{"compound": "Pt2Sn3", "space_group": "P63/mmc, no. 194", "method": "PBEsol", "a [angstrom]": 4.356, "cell parameter along the c axis [angstrom]": 13.00, "experimental value": "a = 4.33, c = 12.96 Å (D5b)"}
{"compound": "monoclinic AlNbO4", "space_group": "C2/m", "system": "As substituting for O (site 2 of 4), 1 in 32", "method": "PBE", "a [angstrom]": 12.21, "b-axis lattice constant [angstrom]": 3.861, "cell parameter along the c axis [angstrom]": 6.565, "average distance from the dopant site to its 4 nearest neighbors [angstrom]": 2.515, "ΔV_atom/V_atom [%]": 1.860}
{"compound": "BiF3 (bismuth trifluoride)", "space_group": "Pnma, no. 62", "method": "PBE", "a [angstrom]": 6.553, "b-axis lattice constant [angstrom]": 7.116, "cell parameter along the c axis [angstrom]": 5.105, "density [g/cm^3]": 7.420, "average nearest-neighbor distance [angstrom]": 2.328, "smallest interatomic separation [angstrom]": 2.264, "experimental value": "a = 6.56, b = 7.017, c = 4.845 Å (powder XRD, on the paper's own axes); BiF3 (cubic D03 type, Fm-3m): density 8.73 g/cm³"}
{"compound": "bcc gold", "system": "substitutional In atom, on 1 of 32 sublattice sites", "method": "PBE", "a [angstrom]": 3.311, "average distance from the dopant site to its 8 nearest neighbors [angstrom]": 2.880, "ΔV_atom/V_atom [%]": 0.701}
{"compound": "WMoGe2Si2", "space_group": "Amm2", "system": "Hf substituting for W, 25% Hf", "method": "r2SCAN", "a [angstrom]": 4.642, "b-axis lattice constant [angstrom]": 4.646, "cell parameter along the c axis [angstrom]": 8.076, "average distance from the dopant site to its 10 nearest neighbors [angstrom]": 2.725, "ΔV_atom/V_atom [%]": 2.174}
{"compound": "ST12 germanium", "system": "substitutional P atom (site 1 of 2), on 1 of 24 sublattice sites", "method": "PBE", "a [angstrom]": 6.035, "cell parameter along the c axis [angstrom]": 7.036, "average distance from the dopant site to its 4 nearest neighbors [angstrom]": 2.467, "ΔV_atom/V_atom [%]": -0.438}
{"compound": "ordered AlP0.4As0.6", "space_group": "R3m, no. 160", "method": "PBE", "a [angstrom]": 3.987, "cell parameter along the c axis [angstrom]": 48.84, "density [g/cm^3]": 3.124, "average nearest-neighbor distance [angstrom]": 2.425, "smallest interatomic separation [angstrom]": 2.387}
{"compound": "O9SnSr3Ti2", "space_group": "P4/mmm, no. 123", "system": "P substitutional on O (site 1 of 4), on 1 of 18 sublattice sites", "method": "PBE", "a [angstrom]": 3.872, "cell parameter along the c axis [angstrom]": 14.76, "average distance from the dopant site to its 2 nearest neighbors [angstrom]": 2.680, "ΔV_atom/V_atom [%]": 15.43}
{"compound": "Hf5ZrN6", "space_group": "P2/m", "method": "r2SCAN", "a [angstrom]": 5.551, "b-axis lattice constant [angstrom]": 3.194, "cell parameter along the c axis [angstrom]": 7.841, "lattice angle β of the conventional cell [degrees]": 90.11}
{"compound": "KAuCl4 (potassium tetrachloroaurate)", "space_group": "P21/c, no. 14", "system": "Zn substitutional on Au (site 2 of 2), on 1 of 4 sublattice sites", "method": "PBE", "a [angstrom]": 8.942, "b-axis lattice constant [angstrom]": 6.633, "cell parameter along the c axis [angstrom]": 12.41, "average distance from the dopant site to its 4 nearest neighbors [angstrom]": 2.302, "ΔV_atom/V_atom [%]": -1.911}
{"compound": "Al2Cu2Ti3", "space_group": "I4mm, no. 107", "system": "Pt substitutional on Cu (site 2 of 2), dopant: Pt, 10%", "method": "r2SCAN", "a [angstrom]": 2.876, "cell parameter along the c axis [angstrom]": 25.19, "average distance from the dopant site to its 12 nearest neighbors [angstrom]": 2.735, "ΔV_atom/V_atom [%]": 0.650}
{"compound": "STeW", "space_group": "Cm, no. 8", "method": "PBE+D3(BJ)", "a [angstrom]": 13.57, "b-axis lattice constant [angstrom]": 3.335, "cell parameter along the c axis [angstrom]": 10.28, "density [g/cm^3]": 8.862, "average nearest-neighbor distance [angstrom]": 2.502, "lattice angle β of the conventional cell [degrees]": 123.9}
{"compound": "SbScTe3", "system": "Pb substitutional on Sc in a sheet, on 1 of 4 sublattice sites", "method": "PBEsol", "a [angstrom]": 4.186, "b-axis lattice constant [angstrom]": 7.308, "vertical distance between the top and bottom atoms [angstrom]": 7.324, "average distance from the dopant site to its 6 nearest neighbors [angstrom]": 3.161, "change in the in-plane area per atom [%]": 1.913}
{"compound": "LiNbS3", "space_group": "R3c, no. 161", "method": "PBE", "a [angstrom]": 6.323, "cell parameter along the c axis [angstrom]": 17.00, "density [g/cm^3]": 3.318, "average nearest-neighbor distance [angstrom]": 2.362, "smallest interatomic separation [angstrom]": 2.316}
{"compound": "MoN4TaW2", "space_group": "P3m1, no. 156", "method": "PBEsol", "a [angstrom]": 2.968, "cell parameter along the c axis [angstrom]": 12.49}
{"compound": "CrSiTe3", "space_group": "R-3", "method": "rVV10", "a [angstrom]": 6.897, "cell parameter along the c axis [angstrom]": 20.69, "experimental value": "a = 6.747 Å (hexagonal)"}
{"compound": "InBi (indium bismuthide)", "space_group": "P4/nmm, no. 129", "method": "PBE", "a [angstrom]": 4.949, "cell parameter along the c axis [angstrom]": 5.084, "density [g/cm^3]": 8.638, "average nearest-neighbor distance [angstrom]": 3.147, "smallest interatomic separation [angstrom]": 3.147, "experimental value": "a = 5.015, c = 4.781 Å"}
{"compound": "Mo2N4TaW", "space_group": "P-6m2, no. 187", "system": "Mn substitutional on Mo, on 1 of 8 sublattice sites", "method": "r2SCAN", "a [angstrom]": 2.874, "cell parameter along the c axis [angstrom]": 11.46, "average distance from the dopant site to its 6 nearest neighbors [angstrom]": 2.251, "ΔV_atom/V_atom [%]": 0.104}
{"compound": "NaNO3 (sodium nitrate)", "space_group": "C2/c, no. 15", "method": "PBEsol", "a [angstrom]": 8.855, "b-axis lattice constant [angstrom]": 5.114, "cell parameter along the c axis [angstrom]": 6.224}
{"compound": "Ga3InSSe3", "space_group": "P3m1, no. 156", "system": "Cd substitutional on In, at a (0001) biaxial strain of +2% (ordered structure's axes), site fraction 1/4", "method": "PBE+D3(BJ)", "a [angstrom]": 3.863, "cell parameter along the c axis [angstrom]": 15.50, "average distance from the dopant site to its 4 nearest neighbors [angstrom]": 2.608, "ΔV_atom/V_atom [%]": -1.629}
{"compound": "ordered W0.25Mo0.75", "space_group": "Cmmm, no. 65", "method": "PBEsol", "a [angstrom]": 3.138, "b-axis lattice constant [angstrom]": 4.437, "cell parameter along the c axis [angstrom]": 8.882}
{"compound": "GeSiW", "space_group": "I4mm, no. 107", "system": "Bi substitutional on Ge, on 1 of 9 sublattice sites", "method": "PBEsol", "a [angstrom]": 3.281, "cell parameter along the c axis [angstrom]": 8.137, "average distance from the dopant site to its 10 nearest neighbors [angstrom]": 2.772, "ΔV_atom/V_atom [%]": 3.051}
{"compound": "AsClFe2", "space_group": "P4mm, no. 99", "system": "S substitutional on Cl, dopant: S, 25%", "method": "rev-vdW-DF2", "a [angstrom]": 3.448, "cell parameter along the c axis [angstrom]": 5.878, "average distance from the dopant site to its 4 nearest neighbors [angstrom]": 2.224, "ΔV_atom/V_atom [%]": -1.562}
{"compound": "Mo2SSe7W2", "space_group": "Cm, no. 8", "system": "I substitutional on Se (site 7 of 7), on 1 of 14 sublattice sites", "method": "PBE+D3(BJ)", "a [angstrom]": 26.36, "b-axis lattice constant [angstrom]": 3.269, "cell parameter along the c axis [angstrom]": 5.660, "average distance from the dopant site to its 3 nearest neighbors [angstrom]": 2.759, "ΔV_atom/V_atom [%]": 1.610}